Computed values

DFT (PBEsol) predicts that Co incorporated on the Os sublattice in CsK₂OsO₄ (I-4m2, No. 119) (1/4 substitution) has an electronic density of states near the Fermi level (within about 0.4 eV) of 0.557 states/eV per atom, a DOS spin polarization near EF of 5.09 %, a net spin magnetic moment per cell of 4.597 Bohr magnetons and a largest on-site spin moment of 1.876 Bohr magnetons.
hybrid DFT (HSE06) predicts that a neutral vacant Ca site (next to 3 Ca, 1 La and 12 Pt) in Ca₃LaPt₈ (P1, No. 1) (simulation box of 36 atoms) has an electronic density of states near the Fermi level (within about 0.4 eV) of 0.480 states/eV per atom.
r2SCAN+SOC predicts that Au incorporated on the Pd sublattice in 1T-palladium ditelluride (1/9 substitution) has an electronic density of states near the Fermi level (within about 0.4 eV) of 0.482 states/eV per atom.
HSE03 gives Lu substituting for Y in Y2Zn2In (P4/mbm) (1 in 12) an electronic density of states near the Fermi level (within about 0.4 eV) of 0.595 states/eV per atom.
DFT (r2SCAN) predicts that Ge incorporated on the Mn sublattice (next to 3 F and 3 S) in LiMn₃S₄F₂ (P-3m1, No. 164) (1/9 substitution) has an electronic density of states near the Fermi level (within about 0.4 eV) of 0.226 states/eV per atom, a DOS spin polarization near EF of 97.41 %, a net spin magnetic moment per cell of 31 Bohr magnetons and a largest on-site spin moment of 4.178 Bohr magnetons.
r2SCAN+SOC gives a neutral Hf-on-Al antisite (site 2 of 2) in Hf2ZrIrAu2Al3 (Amm2) (36-atom cell) an electronic density of states near the Fermi level (within about 0.4 eV) of 0.448 states/eV per atom.
hybrid DFT (HSE06) predicts that Si incorporated on the Ge sublattice (site 2 of 2) in Fe₁₅GaGe₄ (P4/mmm, No. 123) (25% Si substitution) has an electronic density of states near the Fermi level (within about 0.4 eV) of 0.337 states/eV per atom, a DOS spin polarization near EF of -24.84 %, a net spin magnetic moment per cell of 42.52 Bohr magnetons and a largest on-site spin moment of 3.050 Bohr magnetons.
r2SCAN+rVV10 gives Mn₄Ir₇Ge₆ (Im-3m, No. 229) (remark: not the ground state) an electronic density of states near the Fermi level (within about 0.4 eV) of 0.418 states/eV per atom, a DOS spin polarization near EF of 24.47 % and a largest on-site spin moment of 4.259 Bohr magnetons. As measured, it has an ordered moment of 4.11 μB (for Mn, 10 K, neutron powder diffraction).
r2SCAN+D4 gives Zn incorporated on the Be sublattice (11-fold site) in tetraberyllium boride (Be₄B) (P4/nmm, No. 129) (6.25% Zn substitution) an electronic density of states near the Fermi level (within about 0.4 eV) of 0.093 states/eV per atom.
hybrid DFT (HSE06) predicts that a neutral vacant Mg site in MgAu₅Ag₂ (C2/m, No. 12) (simulation box of 32 atoms) has an electronic density of states near the Fermi level (within about 0.4 eV) of 0.254 states/eV per atom.
HISS predicts that a neutral vacant Ti site (site 2 of 2) in Ti₂Se₃ (P2₁/m, No. 11) (simulation box of 30 atoms) has an electronic density of states near the Fermi level (within about 0.4 eV) of 0.285 states/eV per atom.
DFT (r2SCAN) predicts that Ga incorporated on the Co sublattice (site 5 of 5) in IrCo₁₄Ni (P4/mmm, No. 123) (1/28 substitution) has an electronic density of states near the Fermi level (within about 0.4 eV) of 0.794 states/eV per atom, a DOS spin polarization near EF of -64.98 % and a largest on-site spin moment of 1.998 Bohr magnetons.
rev-vdW-DF2 predicts that Cl substituting for O (site 1 of 2) in Cu4O3 (I41/amd) (1 in 12) has an electronic density of states near the Fermi level (within about 0.4 eV) of 0.510 states/eV per atom, a DOS spin polarization near EF of -3.41 %, a net spin magnetic moment per cell of 1.756 Bohr magnetons and a largest on-site spin moment of 0.147 Bohr magnetons.
rMS-RPBEl predicts that a neutral Mg-on-Ag antisite (8-fold site) in Mg2Sc3Ag3 (P-1) (32-atom cell) has an electronic density of states near the Fermi level (within about 0.4 eV) of 0.749 states/eV per atom.
DFT (r2SCAN) gives Pt incorporated on the Ni sublattice (site 2 of 5) in Co₃Ni₅Cu₂ (P3m1, No. 156) (6.67% Pt substitution) an electronic density of states near the Fermi level (within about 0.4 eV) of 0.902 states/eV per atom, a DOS spin polarization near EF of -69.33 %, a net spin magnetic moment per cell of 26.99 Bohr magnetons and a largest on-site spin moment of 2.075 Bohr magnetons.
DFT (r2SCAN) predicts that a neutral Bi vacancy in Zr6TiBi2 (P31m) (27-atom cell) has an electronic density of states near the Fermi level (within about 0.4 eV) of 0.808 states/eV per atom.
r2SCAN+rVV10 gives Ru2AlSi (P4/mmm) an electronic density of states near the Fermi level (within about 0.4 eV) of 0.408 states/eV per atom.
hybrid DFT (HSE06) predicts that TiNbGaC (P-6m2, No. 187) has an electronic density of states near the Fermi level (within about 0.4 eV) of 0.238 states/eV per atom.
DFT-LDA predicts that Ta incorporated on the Sc sublattice in B1 scandium monoselenide (1/16 substitution) has an electronic density of states near the Fermi level (within about 0.4 eV) of 0.642 states/eV per atom.
DFT (PBEsol) gives a neutral Cu antisite on the Ag site (site 1 of 3) in Au₆Ag₅Cu (Immm, No. 71) (simulation box of 36 atoms) an electronic density of states near the Fermi level (within about 0.4 eV) of 0.270 states/eV per atom.
DFT (PBEsol) predicts that CoRuNiGa₃ (I4/mmm, No. 139) has an electronic density of states near the Fermi level (within about 0.4 eV) of 0.380 states/eV per atom and an energy relative to the composition-weighted average of Co₂NiGa₃ and Ru₂NiGa₃ in their P4/mmm forms of -3.241 meV/atom.
rMS-RPBEl predicts that In₈Al₈S₁₅I (Cm, No. 8) has an electronic density of states near the Fermi level (within about 0.4 eV) of 0.053 states/eV per atom.
DFT (PBEsol) predicts that a neutral Sc self-interstitial in Sc₃Ag₃InSe₈ (R-3m, No. 166) (simulation box of 30 atoms) has an electronic density of states near the Fermi level (within about 0.4 eV) of 0.170 states/eV per atom.
DFT-LDA gives Pt incorporated on the Ti sublattice in CsCl-type TiCo (1/16 substitution) an electronic density of states near the Fermi level (within about 0.4 eV) of 1.194 states/eV per atom, a DOS spin polarization near EF of 3.77 %, a net spin magnetic moment per cell of 3.15 Bohr magnetons and a largest on-site spin moment of 0.351 Bohr magnetons.
optB88-vdW predicts that Tl substituting for Ga in BaSr2Ga2Al3 (P63/mmc) (1 in 8) has an electronic density of states near the Fermi level (within about 0.4 eV) of 0.443 states/eV per atom.
rMS-RPBEl predicts that Ga substituting for Ti in Ti2C (I41/amd) (1 in 16) has an electronic density of states near the Fermi level (within about 0.4 eV) of 0.536 states/eV per atom.
BEEF-vdW gives Zn incorporated on the Ga sublattice in Zr₂PdNiCu₂Ga₂ (P-4m2, No. 115) (1/8 substitution) an electronic density of states near the Fermi level (within about 0.4 eV) of 0.464 states/eV per atom.
DFT-LDA gives YSc₂Pd₄In (R-3m, No. 166) an electronic density of states near the Fermi level (within about 0.4 eV) of 0.614 states/eV per atom.
DFT (PBEsol) predicts that Zr3Ti5N8 (R-3m) has an electronic density of states near the Fermi level (within about 0.4 eV) of 0.383 states/eV per atom.
hybrid DFT (HSE06) gives ZrMoSi₄C₆ (Pmm2, No. 25) an electronic density of states near the Fermi level (within about 0.4 eV) of 0.132 states/eV per atom.
mBEEF predicts that a neutral vacant Zr site in Sc₂ZrGaN (P4/mmm, No. 123) (simulation box of 30 atoms) has an electronic density of states near the Fermi level (within about 0.4 eV) of 0.483 states/eV per atom.
AM05 gives SnSb₃ (Pmm2, No. 25) (remark: doubtful: the cell may not be fully relaxed) an electronic density of states near the Fermi level (within about 0.4 eV) of 0.488 states/eV per atom.